Simulation summary

When BaAgAl2Si (space group Imm2) (cell parameters taken from BaMgAl2Si) is calculated with r2SCAN meta-GGA, the electron-phonon coupling constant λ is 0.404 and the electrons' mean free path at 300 K is 7.533 nm.

We ran r2SCAN meta-GGA on Cu3Zn5 (space group Cmmm) and found that its electron-phonon coupling constant λ is 0.275 and its electrons' mean free path at 300 K is 22.81 nm.

When RhZnSn (space group F-43m) (on the lattice of AgZnSn) is calculated with r2SCAN meta-GGA, the electron-phonon coupling constant λ is 0.647 and the electrons' mean free path at 300 K is 5.973 nm.

When TaNbGe2Si2 (space group C2/m) is calculated with r2SCAN meta-GGA, the electron-phonon coupling constant λ is 0.303 and the electrons' mean free path at 300 K is 12.25 nm.

When RhAgCu4 (space group F-43m) is calculated with r2SCAN meta-GGA, the electron-phonon coupling constant λ is 0.156 and the electrons' mean free path at 300 K is 16.28 nm.

We ran r2SCAN meta-GGA on ZrTi3Zn4 (space group P4mm) (remark: doubtful) and found that its electron-phonon coupling constant λ is 0.717.

We ran r2SCAN meta-GGA on V3Cu (space group Cmmm) (cell parameters taken from V3Pd) and found that its electron-phonon coupling constant λ is 0.933 and its electrons' mean free path at 300 K is 2.352 nm.

We ran r2SCAN meta-GGA on WMoRuPt (space group Pmmm) (cell parameters taken from NbMoRuPt) and found that its electron-phonon coupling constant λ is 0.548 and its electrons' mean free path at 300 K is 7.395 nm.

When tungsten mononitride (space group Cm) is calculated with r2SCAN meta-GGA, the electron-phonon coupling constant λ is 0.145 and the electrons' mean free path at 300 K is 17.75 nm.

We ran GGA-PBEsol on Zr3Ti3C4 (space group C2) (cell parameters taken from Zr3Mo3C4) and found that its electron-phonon coupling constant λ is 0.421 and its electrons' mean free path at 300 K is 3.247 nm.

We ran r2SCAN meta-GGA on AgCu2Sn (space group Ama2) and found that its electron-phonon coupling constant λ is 0.394 and its electrons' mean free path at 300 K is 10.97 nm.

We ran r2SCAN meta-GGA on Ca2Pd3 (space group Immm) and found that its electron-phonon coupling constant λ is 0.138 and its electrons' mean free path at 300 K is 22.35 nm.

When FeB-type TiSi (space group Pnma) is calculated with r2SCAN meta-GGA, the electron-phonon coupling constant λ is 0.120 and the electrons' mean free path at 300 K is 15.70 nm.

We ran r2SCAN meta-GGA on PtSi2 (space group Fm-3m) and found that its electron-phonon coupling constant λ is 0.488 and its electrons' mean free path at 300 K is 8.854 nm.

When TiTaNbAl9 (space group Fmm2) is calculated with r2SCAN meta-GGA, the electron-phonon coupling constant λ is 0.148 and the electrons' mean free path at 300 K is 15.64 nm.

When Ca2Pd2Cd (space group Immm) is calculated with r2SCAN meta-GGA, the electron-phonon coupling constant λ is 0.199 and the electrons' mean free path at 300 K is 17.65 nm.

When HfTaSi (space group Fmmm) is calculated with r2SCAN meta-GGA, the electron-phonon coupling constant λ is 0.380 and the electrons' mean free path at 300 K is 5.460 nm.

When Pt3Cu (space group Cmmm) is calculated with GGA-PBEsol, the electron-phonon coupling constant λ is 0.257 and the electrons' mean free path at 300 K is 11.73 nm.

When TiWGe2Si2 (space group C2) is calculated with r2SCAN meta-GGA, the electron-phonon coupling constant λ is 0.375 and the electrons' mean free path at 300 K is 5.902 nm.

We ran r2SCAN meta-GGA on WNb2Mo3 (space group Amm2) and found that its electron-phonon coupling constant λ is 0.252 and its electrons' mean free path at 300 K is 17.98 nm.

We ran r2SCAN meta-GGA on RhCu2Al4 (space group Cmmm) and found that its electron-phonon coupling constant λ is 0.219 and its electrons' mean free path at 300 K is 21.41 nm.

When WVSiN (space group Pmm2) is calculated with r2SCAN meta-GGA (remark: doubtful), the electron-phonon coupling constant λ is 0.643 and the electrons' mean free path at 300 K is 3.543 nm.

We ran GGA-PBEsol on MgScAu2 (space group Fm-3m) and found that its electron-phonon coupling constant λ is 0.433 and its electrons' mean free path at 300 K is 7.554 nm.

We ran r2SCAN meta-GGA on TiMoN2 (space group Amm2) (cell parameters taken from WMoN2) (remark: doubtful) and found that its electron-phonon coupling constant λ is 0.118 and its electrons' mean free path at 300 K is 13.81 nm.

When IrNiGeSi (space group Pmn21) is calculated with r2SCAN meta-GGA, the electron-phonon coupling constant λ is 0.402 and the electrons' mean free path at 300 K is 5.922 nm.

When TaTiW2 (space group P2/m) is calculated with r2SCAN meta-GGA, the electron-phonon coupling constant λ is 0.644 and the electrons' mean free path at 300 K is 4.694 nm.

When RuRh7 (space group Fm-3m) (cell parameters taken from RuPt7) is calculated with GGA-PBEsol, the electron-phonon coupling constant λ is 0.538 and the electrons' mean free path at 300 K is 4.269 nm.

When B20 PtAl is calculated with GGA-PBEsol, the electron-phonon coupling constant λ is 0.137 and the electrons' mean free path at 300 K is 17.78 nm.

When ScNi (space group Pm-3m) is calculated with r2SCAN meta-GGA, the electron-phonon coupling constant λ is 0.271 and the electrons' mean free path at 300 K is 8.897 nm.

We ran GGA-PBEsol on TiZr (space group P21/m) (cell parameters taken from TiTa) (remark: doubtful) and found that its electron-phonon coupling constant λ is 1.430 and its electrons' mean free path at 300 K is 1.219 nm.

We ran r2SCAN meta-GGA on YPd2Sn (space group Fm-3m) (at p = 2.5 GPa) (remark: doubtful) and found that its electron-phonon coupling constant λ is 1.746. When YPd2Sn (Fm-3m) at ambient pressure is measured, the electron–phonon coupling constant is 0.7 (polycrystal, by McMillan's formula, inverted McMillan formula from Tc and the Debye temperature).

When orthorhombic nickel germanide is calculated with r2SCAN meta-GGA, the electron-phonon coupling constant λ is 0.225 and the electrons' mean free path at 300 K is 12.67 nm.